{"compound": "AlCuCo2", "space_group": "Pmmm, no. 47", "system": "fixed Ta2CuAl cell", "method": "revTPSS", "net spin moment [μB per atom]": 0.75}
{"compound": "nickel phosphorus trisulfide (NiPS3)", "space_group": "C2/m, no. 12", "method": "PBE+D3(BJ)", "remark": "not the ground state", "average volume per atom [Å^3/atom]": 17.7}
{"compound": "AlGa2InSb4", "space_group": "R3m, no. 160", "system": "(0001) biaxial strain, ε = +1.5%", "method": "r²SCAN", "unit-cell parameter a [Å]": 4.486, "lattice constant c [Å]": 43.08, "density ρ [g cm⁻³]": 5.099, "average nearest-neighbor distance ⟨d_NN⟩ [Å]": 2.689, "smallest first-neighbour distance of aluminum [Å]": 2.668, "longest Al–neighbour distance in the first coordination sphere [Å]": 2.720}
{"compound": "In2CS", "space_group": "P3m1, no. 156", "method": "rSCAN", "E_form [eV atom⁻¹]": 0.10}
{"compound": "InAl5Sb6", "space_group": "P31m", "system": "-2.4% biaxial strain in the (10-10) plane", "method": "PBE", "average volume per atom [Å^3/atom]": 30.2}
{"compound": "PbSi3CGe3", "space_group": "Pmm2, no. 25", "system": "(100) biaxial strain, ε = +1%", "method": "revTPSS", "density of electronic states g(E) within roughly 0.2 eV on either side of the Fermi level [states/eV per atom]": 0.202}
{"compound": "Ga5AlAs6", "space_group": "Cm", "method": "MACE-MPA-0+D3(BJ) (machine-learned potential)", "lowest q = 0 optical phonon frequency ν_opt (minus sign if imaginary) [1/cm]": 64.27}
{"compound": "Mo2S3Te", "space_group": "P3m1, no. 156", "system": "under uniaxial strain of +0.75% in the [0001] direction", "method": "PBE+D3(BJ)", "lowest q = 0 optical phonon frequency ν_opt (minus sign if imaginary) [1/cm]": 32.90}
{"compound": "ZrHfMgBaO6", "space_group": "I-4, no. 82", "method": "r²SCAN", "calculated energy gap [eV]": 4.46}
{"compound": "ZnMgNa2As2", "space_group": "P-4m2, no. 115", "system": "(001) biaxial strain, ε = +1%", "method": "LDA", "average volume per atom [Å^3/atom]": 20.5}
{"compound": "MoWO6", "space_group": "Pmm2, no. 25", "method": "PBE", "remark": "doubtful: the gap is so narrow that the bands may be inverted", "electron band mass [m_e]": 0.23}
{"compound": "CdYRbN2", "space_group": "P222, no. 16", "system": "+2.4% biaxial strain in (100), no Poisson relaxation", "method": "PET-OMAD-S (machine-learned potential)", "strain-induced change in total energy [meV per atom]": 7.781, "mean in-plane stress σ_∥ (positive = tensile) [GPa]": 2.074}
{"compound": "2H-copper indium oxide", "space_group": "P6_3/mmc, no. 194", "method": "PET-OMAD-S (machine-learned potential)", "average volume per atom [Å^3/atom]": 13.7, "experimental value": "CuInO2 (R-3m): volume = 13.60 Å³/atom (diffraction)"}
{"compound": "W3Nb2TaC5", "space_group": "Cm, no. 8", "system": "+2% biaxial strain in (010), no Poisson relaxation", "method": "PBE", "calculated energy gap [eV]": 0.00}
{"compound": "RbO", "space_group": "F-43m, no. 216", "method": "LDA", "E_form [eV atom⁻¹]": -0.45, "experimental value": "Rb2O2 (Immm): formation enthalpy = -472 kJ/mol, or -1.223 eV/atom (298 K)"}
{"compound": "Rh3Pb2Se2", "space_group": "R-3m", "method": "r2SCAN+rVV10", "density of electronic states g(E) within roughly 0.2 eV on either side of the Fermi level [states/eV per atom]": 0.440}
{"compound": "gallium telluride (GaTe)", "system": "sheet, biaxial in-plane strain ε = +2.4%", "method": "HSE06@PBE", "calculated energy gap [eV]": 1.99}
{"compound": "CoIr", "space_group": "R-3m, no. 166", "system": "under uniaxial strain of +1.2% in the [0001] direction", "method": "MACE-MPA-0 (machine-learned potential)", "average volume per atom [Å^3/atom]": 13.1}
{"compound": "SrAlSiH", "space_group": "P3m1", "system": "on the lattice of SrAlGeH", "method": "r²SCAN", "average nearest-neighbor distance ⟨d_NN⟩ [Å]": 2.118, "mean distance between the silicon site and the 3 closest atoms [Å]": 2.491}
{"compound": "AlGaInN3", "space_group": "Cm, no. 8", "system": "(001) biaxial strain, ε = +3%", "method": "HSE06@PBE", "calculated lowest direct band-gap energy E_dir [eV]": 2.156}
{"compound": "HgCd3Te4", "space_group": "Pm, no. 6", "system": "under uniaxial strain of -3% in the [010] direction", "method": "PBE", "longest Cd–neighbour distance in the first coordination sphere [Å]": 2.859, "mean ε_trans [%]": 0.950}
{"compound": "cubic silver oxide", "space_group": "Pn-3m, no. 224", "system": "shear strain of +2.4% between the [001] and [110] directions", "method": "PBE", "lowest q = 0 optical phonon frequency ν_opt (minus sign if imaginary) [1/cm]": 38.94}
{"compound": "AgPt2YO4", "space_group": "I4/mmm", "method": "MACE-MPA-0 (machine-learned potential)", "lowest q = 0 optical phonon frequency ν_opt (minus sign if imaginary) [1/cm]": 43.32}
{"compound": "HfZnLi2H8", "space_group": "P-1, no. 2", "system": "under 5 GPa", "method": "PBEsol", "average volume per atom [Å^3/atom]": 7.9}